First-principles data

ZnTe [P6₄22] (+1.5% uniaxial strain parallel to [0001]) was studied in DFT-LDA, where its average volume per atom equals 24.8 A^3/atom. Experimentally, unstrained ZnTe (F-43m) has a volume of 28.22 Å³/atom (diffraction).
Within HISS+SOC, Ba2Au2Ag2Sn3Ge [C2] is found to have an average volume per atom of 25.5 A^3/atom.
Sc2SiGe [Amm2] was studied in GGA-PBEsol, where its average volume per atom equals 18.1 A^3/atom.
Within DFT-LDA, Ti3MgN2 [P63/mmc] is found to have an average volume per atom of 12.4 A^3/atom.
Li₂TiO₃ [Cmmm] was studied in WC, where its average volume per atom equals 9.3 A^3/atom. In experiments on Li2TiO3 (C2/c), the volume is 8.86 Å³/atom (diffraction).
Within vdW-DF2, ZnIn₂GeN₄ [I4̄2m] is found to have an average volume per atom of 14.7 A^3/atom.
Within GGA-PBEsol, SrAlSn [P6̄m2] is found to have an average volume per atom of 28.2 A^3/atom.
FeGa₂Se₄ [I4̄] was studied in vdW-DF2, where its average volume per atom equals 27.0 A^3/atom.
Within PET-OMat-S (machine-learned potential), W₃IrPt₂ [P4/mmm] is found to have an average volume per atom of 15.5 A^3/atom.
Within rigid-ion Morse (force field), ilmenite-type ZnSnO₃ is found to have an average volume per atom of 11.2 A^3/atom.
CrRh₂Pt [C2/m] was studied in GAM (remark: doubtful), where its average volume per atom equals 14.5 A^3/atom.
Within PET-OMat-S+D3(BJ) (machine-learned potential), BaSr₂ZnSi₂O₈ [P3̄m1] (-0.75% biaxial strain parallel to (112̄0)) is found to have an average volume per atom of 13.2 A^3/atom.
SnFBr [C2/m] was studied in r2SCAN+rVV10, where its average volume per atom equals 23.1 A^3/atom.
Within PET-MAD-S 1.6 (machine-learned potential), Ti2MoZr6N3 [C2/m] (-3% uniaxial strain along [010]) is found to have an average volume per atom of 16.6 A^3/atom.
Within r²SCAN, V₂GeO [R3m] is found to have an average volume per atom of 11.3 A^3/atom.
Ti2NSb [R3m] was studied in r²SCAN, where its average volume per atom equals 14.5 A^3/atom.
GeSiC [Imm2] (-3% uniaxial strain parallel to [100]) was studied in r2SCAN+rVV10, where its average volume per atom equals 13.9 A^3/atom.
Gd₃ZrO [P4̄m2] (-4.5% uniaxial strain parallel to [001]) was studied in GGA-PBEsol, where its average volume per atom equals 21.8 A^3/atom.
Within SCAN+rVV10, sphalerite (ZnS) is found to have an average volume per atom of 19.4 A^3/atom. In the lab, ZnS (F-43m) shows a volume of 20.51 Å³/atom (diffraction).
Within r²SCAN, CsLiNiF6 [P312] is found to have an average volume per atom of 16.2 A^3/atom.
Within GGA-PBEsol, MgZn₃Se₄ [P4̄3m] is found to have an average volume per atom of 23.3 A^3/atom.
Within r²SCAN, BaMgIn₃ [I4̄m2] is found to have an average volume per atom of 29.5 A^3/atom.
Within r²SCAN, V₂Si [I4/mcm] is found to have an average volume per atom of 13.1 A^3/atom.
KTlO2 [R3m] was studied in PET-OMAD-S (machine-learned potential), where its average volume per atom equals 15.7 A^3/atom.